Computed values

YInAl2O6 (space group P-3m1, #164), constrained to the ScInAl2O6 lattice / DFT (PBEsol) / calculated bandgap energy: 3.06 eV
MgMnF4 (space group Cmmm, #65) / HSE06 hybrid DFT / largest local magnetic moment (spin contribution): 4.651 Bohr magnetons
PbAl2HfO6 (space group P4/mmm, #123) / DFT (PBE) / formation enthalpy: -2.49 eV/atom
Ti2SiGe (space group Pmmm, #47) / DFT (PBE) / density of states within about 0.2 eV of the Fermi energy: 0.606 states/eV per atom / average Fermi velocity: 3.562 10⁵ m/s
LiAgCuTe2 (space group C2/m) / DFT (PBEsol) / density of states within about 0.2 eV of the Fermi energy: 0.353 states/eV per atom
Sb4Se3Te3, 2D form, biaxially strained in plane by +1.5% / r2SCAN meta-GGA (remark: doubtful) / hole effective mass (harmonic mean over directions): 0.976 m_0
Ba3ZrTi2O9 (space group P4mm, #99), uniaxial ε_[001] = +1%, ε⊥ = 0 / rigid-ion Morse (force field) (remark: doubtful) / strain energy Es: 1.140 meV per atom / uniaxial normal stress (compression negative): 2.655 GPa
SnGe3Te4 (space group Cm, #8), biaxially strained by +2.4% in the (001) plane / DFT (PBEsol) / strain energy Es: 6.186 meV per atom / avg. in-plane stress (+ = tension): 1.517 GPa
MnFeCo3Ni3 (space group P4mm, #99), constrained to the MnFePd3Ni3 lattice / DFT (PBE) / density of states within about 0.2 eV of the Fermi energy: 1.085 states/eV per atom / spin polarization ratio near the Fermi energy: -64.47 % / largest local magnetic moment (spin contribution): 3.439 Bohr magnetons
InBN2 (space group R-3m) / DFT (PBE) / electron band mass: 1.01 m_0
InAlN2 (space group Pna21) / r2SCAN+rVV10 (remark: doubtful: it includes the strain energy of another functional's geometry) / ΔE relative to Pmc21: -26.54 meV per atom
MgZn2O3 (space group P3m1, #156), P3m1 ordering, 33% unlike pairs / HSE06@PBE / calculated minimum direct band gap: 3.089 eV; vs measured: MgZn2O3 (alloy, P63mc): band gap 3.99 eV (film, optical transmission)